DFT results

Within r2SCAN, InSbSe3 (R3m) (at 2 GPa) is found to have a density of states within about 0.2 eV of the Fermi level of 0.365 states/eV per atom.
the lead hafnium ruthenium oxide Pb2HfRuO6 (P4/mmm) was studied in r2SCAN (remark: doubtful), where its density of states within about 0.2 eV of the Fermi level equals 0.221 states/eV per atom, its spin polarisation near the Fermi level equals -89.02 % and its largest spin moment on one atom equals 1.181 μB.
SrRuO3 (I4/mcm) was studied in PBE, where its density of states within about 0.2 eV of the Fermi level equals 0.431 states/eV per atom, its spin polarisation near the Fermi level equals -35.11 % and its largest spin moment on one atom equals 1.318 μB. Experimentally, SrRuO3 (Pnma) has an ordered moment of 1.4 μB (for Ru, neutron powder diffraction).
Within PBEsol, the Pt-Bi compound Pt2Bi (P4/nmm) (under biaxial strain of +1% in the (100) plane) is found to have a density of states within about 0.2 eV of the Fermi level of 0.517 states/eV per atom.
FeB-type zirconium monosilicide (under biaxial strain of -2.4% in the (001) plane) was studied in r2SCAN, where its density of states within about 0.2 eV of the Fermi level equals 0.253 states/eV per atom, its energy relative to the unstrained cell equals 21.95 meV/atom and its mean in-plane stress, positive in tension equals -8.614 GPa.
Within AM05, the chromium vanadium nitride CrVN2 (I4mm) is found to have a density of states within about 0.2 eV of the Fermi level of 0.476 states/eV per atom and a mean Fermi velocity of 3.823 10⁵ m/s.
ordered Ta0.5Nb0.5Fe2In (R-3m) was studied in PBE+SOC (remark: doubtful), where its density of states within about 0.2 eV of the Fermi level equals 0.200 states/eV per atom.
Within r2SCAN, the cobalt platinum nickel silicide CoPt2Ni2Si4 (P3m1) (-1% strain applied along the [0001] axis) is found to have a density of states within about 0.2 eV of the Fermi level of 0.455 states/eV per atom.
Within PBE, NbPtS4 (P2/m) (at 2 GPa) is found to have a density of states within about 0.2 eV of the Fermi level of 0.626 states/eV per atom.
AuCuSn2 (P-3m1) was studied in LDA (remark: doubtful: the k-mesh, or the interpolation on it, may be too coarse), where its density of states within about 0.2 eV of the Fermi level equals 0.342 states/eV per atom and its mean Fermi velocity equals 10.95 10⁵ m/s.
Within revPBE, a nanosheet of silicon ditelluride is found to have a density of states within about 0.2 eV of the Fermi level of 0.431 states/eV per atom.
Within PBE, rutile WO2 (P42/mnm) is found to have a density of states within about 0.2 eV of the Fermi level of 0.244 states/eV per atom.